First-principles data

hexagonal GaPtMn [P6<sub>3</sub>/mmc, No. 194]; revTPSS; volume per atom: 14 Å^3/atom [measured: volume = 15.08 Å³/atom (diffraction)]
AlCaSiN<sub>3</sub> [Cc, No. 9], r2SCAN-optimized structure; hybrid DFT (HSE06); theoretical E<sub>gap</sub>: 4.7 eV [measured: AlCaSiN3 (alloy, Cmc21): band gap = 5.0 eV]
YBCO (Ba2YCu3O7); r2SCAN+rVV10; isotropic shear modulus: 68.5 GPa; polycrystalline elastic modulus E: 176 GPa; isotropic Poisson's ratio: 0.282; elastic stiffness constant C<sub>11</sub>: 247 GPa; elastic stiffness constant C<sub>12</sub>: 131 GPa; elastic stiffness constant C<sub>13</sub>: 72.8 GPa [measured: shear modulus = 38.9 GPa (207 K, bulk YBCO with microcracks), Young's modulus = 157.9 GPa (powder, 0 K, ultrasonic pulse-echo), Poisson's ratio = 0.26 (nominal oxygen content)]
phenakite-type BeLi<sub>2</sub>F<sub>4</sub>; PBE0; theoretical direct gap E<sub>g</sub>^dir: 10.77 eV